tetragonal (P42/nmc) ZrO2 with Ta on 6.25% of the cation sites and N on 3.12% of the anion sites, stress-free, one quasi-random Zr30Ta2O62N2 cell by r²SCAN+rVV10 => mean atomic charge of Ta from Bader analysis 2.90 e, mean atomic charge of Zr from Bader analysis 2.69 e, mean atomic charge of O from Bader analysis -1.34 e, mean atomic charge of N from Bader analysis -1.63 e
pair of bare Ru(0001) and, as its reference, amorphous SiO2 with 4.1 OH/nm², initial uptake of RuO4 after the inhibitor trimethoxy(propyl)silane (100 Pa; a full layer wherever it stays), p_precursor = 10 Pa by transition-state theory on rev-vdW-DF2//r²SCAN+rVV10 (no better than guessing on published processes) (remark: this method missed its lab check on sticking probabilities; first steps on ideal surfaces, not a film's selectivity; one patch of a glass that a learned potential made; the limits are for a further step that takes 1 s or no time; the slab has a lower form; this approach missed its lab check on selectivity; uptake on Ru(0001) may be too high) => log10 uptake-rate ratio, Ru(0001) over SiO2, at 150 °C (lower bound) 12.2, log10 uptake-rate ratio, Ru(0001) over SiO2, at 250 °C (lower bound) 10.7, log10 uptake-rate ratio, Ru(0001) over SiO2, at 350 °C (lower bound) 9.6, upper limit of log10 of the uptake rate on Ru(0001) over that on SiO2 at 150 °C 24.7, upper limit of log10 of the uptake rate on Ru(0001) over that on SiO2 at 250 °C 23.1, upper limit of log10 of the uptake rate on Ru(0001) over that on SiO2 at 350 °C 21.9
pair of bare Mo(110) and, as its reference, amorphous SiO2 with 4.1 OH/nm², initial uptake of MoCl5 after the inhibitor imidazole (100 Pa; a layer with a one-molecule gap in each cell wherever it stays), p_precursor = 10 Pa by transition-state theory on r²SCAN+rVV10 (no better than guessing on published processes) (remark: this method missed its lab check on sticking probabilities; first steps on ideal surfaces, not a film's selectivity; one patch of a glass that a learned potential made; the slab has a lower form; this approach missed its lab check on selectivity; uptake on Mo(110) may be too high; uptake on SiO2 may be too low) => log10 uptake rate on Mo(110) minus log10 uptake rate on SiO2 at 250 °C 1.0, log10 uptake rate on Mo(110) minus log10 uptake rate on SiO2 at 400 °C 1.8, log10 uptake rate on Mo(110) minus log10 uptake rate on SiO2 at 550 °C 2.2
gas-phase dissociative ionization e⁻ + iPr → C3H6 + H⁺ + 2 e⁻, parent molecule: isopropyl radical by CCSD(T)//ωB97X-D3(BJ) (remark: not checked against measurements) => 0 K thermochemical threshold energy 15.10 eV
the reaction Ni(CH2CHCH2)2* + H* → Ni(CH2CHCH2)* + CH3CHCH2* on Ni/Si-terminated NiSi(111) by harmonic transition-state theory on RPBE//rev-vdW-DF2 (remark: a much lower path may exist) => log10 k_fwd (s⁻¹ per site, unit coverages) at 200 °C -4.3, log10 k_fwd (s⁻¹ per site, unit coverages) at 300 °C -1.2, log10 k_fwd (s⁻¹ per site, unit coverages) at 400 °C 0.9, 300 °C reverse rate constant per site at unit coverages, log10(k/s⁻¹) -10.2
gas-phase dissociation Ru(allyl)I(CO)2⁺ → Ru(allyl)I(CO) + CO⁺ by ωB97M-V//ωB97X-D3(BJ) (remark: not checked against measurements) => energy of dissociation at 0 K 7.61 eV
gaseous Zn(NCO), name: (isocyanato)zinc by ωB97M-V without VV10//ωB97X-D3(BJ) => molecular dipole moment 4.05 D
a-Ta2O5 (4.7 OH/nm²), reaction [C4H9O3P]H* + Ru(EtCp)2 → [C4H9O3P]Ru(EtCp)* + EtCpH (Ru(EtCp)2 = bis(ethylcyclopentadienyl)ruthenium) at a full inhibitor layer of butylphosphonic acid (bound by BuPO3H2 + OH* → PC4H10O3* + H2O; 4.7 per nm²), less one molecule per cell,, 1.27 nm² supercell, gas pressure 10 Pa by transition-state theory on optB88-vdW//r²SCAN+rVV10 (remark: not checked against measurements; from a constrained structure, not a true saddle; one patch of a glass that a learned potential made; the reference layer relaxed to a lower form; the slab has a lower form; with estimated vibrations) => activation energy for reaction out of the adsorbed state from the Arrhenius equation at 250 °C 0.92 eV, lg(k/s⁻¹) for the reaction starting from the adsorbed state, 250 °C 3.2, log10(k_rev/s⁻¹) at 250 °C 12.8, base-10 logarithm of the reactive sticking coefficient, 250 °C -15.1
amorphous SiO2 with 4.1 OH per nm², carrying the product of O-H* + MoCl5 → O-MoCl4* + HCl, reaction MoCl4* + H2 → MoHCl3* + HCl, 1.45 nm² cell by r²SCAN+rVV10 (remark: not checked against measurements; from a constrained structure, not a true saddle; one patch of a glass that a learned potential made; the precursor's own reaction is doubtful; the slab has a lower form) => transition-state energy relative to the separated reactants 0.84 eV
PbTaSe2 in P-6m2 by r2SCAN (remark: the lattice has imaginary phonons at 295 K in one or more functionals) => a 3.470 Å, lattice parameter c 9.414 Å [observed: a = 3.44, c = 9.35 Å (diffraction)]
clean (111) surface of copper, C atom (bonded to H and 2 N; C-N 1.32 to 1.34 Å) of intact adsorbed 1,2,4-triazole, adsorbed at an areal density of 1.14/nm² by r²SCAN ΔSCF on r²SCAN+rVV10 geometries (remark: not checked against measurements) => initial-state part of the C 1s shift (relative to C bonded to H and 2 N in gaseous triazole, 1.32 and 1.34 Å from its heavy neighbours, after adding the adsorbate-free surface's work function) 1.35 eV
bcc Fe Σ19[1-10](116) STGB by r2SCAN (remark: not checked against measurements; r2SCAN probably overstates its magnetism) => work of separation 3.66 J/m²